Computed values

crystal	space group	case	functional	remark	result	lab value
O1-NiO2	P-3m1	+1.5% shear strain between [11-20] and [0001]	rVV10	doubtful: it relaxed to a cell whose proportions differ from the given one's by over 8%	computed minimum direct band gap 0.920 eV	-
CaBe₂PAs	#107	-	r2SCAN	-	computed minimum direct band gap 1.080 eV	-
MgCd₃S₄	#156	uniaxial strain ε = -1.5% along [0001]	HSE06	-	computed minimum direct band gap 2.570 eV; strain energy E_s 1.148 meV per atom; uniaxial tensile stress (negative in compression) -0.969 GPa	-
CaB₂S₄	#66	-	PBEsol	-	computed minimum direct band gap 2.110 eV	-
NaAsSe₃	#12	-	HSE06	-	computed minimum direct band gap 1.948 eV	-
In₃GaN₄	#121	-	B3LYP	-	computed minimum direct band gap 1.294 eV	-
BeMg₃SeTeS₂	#8	uniaxial strain ε = -1.6% along [010]	GLLB-SC	-	computed minimum direct band gap 4.468 eV	-
FrLuS₂	#194	-	HSE06	-	computed minimum direct band gap 3.270 eV	-
pyrite-type GeN₂	-	ε_biax = +1.5% in the (001) plane, all other strains zero	PBEsol	-	computed minimum direct band gap 2.475 eV	-
Ga4AlAs3Sb2	R3m	+1.2% biaxial strain in the (10-10) plane	HISS	-	computed minimum direct band gap 0.615 eV; strain energy E_s 3.417 meV per atom; average of the two in-plane principal stresses (tension taken as positive) 1.860 GPa	-
epsilon-indium monoselenide	#187	external pressure of 2 GPa	r²SCAN+D3(BJ)	-	computed minimum direct band gap 0.854 eV	InSe (P-6m2) at ambient pressure: band gap = 1.31 eV (4 K, near-band-edge photoluminescence peak)
HfTiSe₄	#10	+2% biaxial strain parallel to (100)	HSE06+D3(BJ)	-	computed minimum direct band gap 0.389 eV; strain energy E_s 8.398 meV per atom; average of the two in-plane principal stresses (tension taken as positive) 2.956 GPa	-
LuSeCl	#216	-	HSE06	-	computed minimum direct band gap 3.088 eV; median of the optical transition energies 7.382 eV	-
SnSi2	I41/amd	-1.5% biaxial strain in the (001) plane	HSE06	-	computed minimum direct band gap 0.690 eV	-
LaLu₃O₆	#31	-	r2SCAN	-	computed minimum direct band gap 2.974 eV	-
Rb₂TeO₂F₄	#87	uniaxial strain ε = -2.4% along [001]	HSE12	-	computed minimum direct band gap 5.836 eV	-
Rb2SrSnS4	I-42m	-	r2SCAN	-	computed minimum direct band gap 2.922 eV	-
LiYS2	P3m1	-	HSE06	-	computed minimum direct band gap 4.264 eV; hole conductivity effective mass (directional harmonic mean) 0.586 m_0	-
tellurium trioxide	#62	-	r2SCAN	-	computed minimum direct band gap 1.924 eV	-
TiSiC₂	#115	external pressure of 5 GPa	r2SCAN	-	computed minimum direct band gap 0.810 eV	-
TlSbF₄	#5	-2% biaxial strain parallel to (001)	HISS	-	computed minimum direct band gap 5.870 eV	-
bismuth niobate	#60	-	RS-DDH+SOC	-	computed minimum direct band gap 3.530 eV	BiNbO4 (P-1): optical gap = 3.36 eV (at an unstated temperature, by diffuse reflectance, on a polycrystal)
copper(I) tetracyanoborate	#215	[001] axis strained by -4.5%, remaining dimensions unchanged	HSE06	-	computed minimum direct band gap 4.987 eV; strain energy E_s 6.724 meV per atom; uniaxial tensile stress (negative in compression) -3.050 GPa	-
wurtzite boron phosphide	-	-	HSE06	-	computed minimum direct band gap 3.654 eV	BP (F-43m): smallest direct gap = 4.25 eV (film, photo- and electroreflectance)
bismuth selenobromide	#11	-	B3LYP	-	computed minimum direct band gap 2.775 eV	BiSeBr (Pnma): smallest direct gap = 1.54 eV (film, room-temperature photoluminescence peak)
Pd₂Cl₅F₃	#8	-2.4% biaxial strain parallel to (001)	HSE06	-	computed minimum direct band gap 1.270 eV	-
LiCuHgSiS₄	#82	-	HISS	-	computed minimum direct band gap 2.803 eV	-
Cs₃PS₃	#160	[11̄00] axis strained by +1.5%, remaining dimensions unchanged	DD-RSH-CAM	-	computed minimum direct band gap 4.450 eV	-
Ge₂STe₃	#8	+1.6% biaxial strain parallel to (001)	PBEsol+D3	doubtful: the gap is so narrow that the bands may be crossed or inverted	computed minimum direct band gap 0.183 eV	-
fluorite thorium oxide	-	uniaxial strain ε = -0.75% along [111]	RS-DDH	-	computed minimum direct band gap 6.674 eV	unstrained ThO2 (fluorite (cubic), Fm-3m): band gap = 5.4 eV (single crystal, spectroscopic ellipsometry)
1T-tin(IV) selenide	#164	applied [112̄0]–[0001] shear of +1.12%	HSE06+D3	-	computed minimum direct band gap 1.952 eV; strain energy E_s 0.062 meV per atom; τ 0.065 GPa	unstrained SnSe2 (CdI2 type, P-3m1): smallest direct gap = 1.97 eV (single crystal, 77 K, allowed direct transitions, optical absorption edge)
AgLiZnTe2	P3m1	on the lattice of NaLiZnTe2	MVS	-	computed minimum direct band gap 1.855 eV	-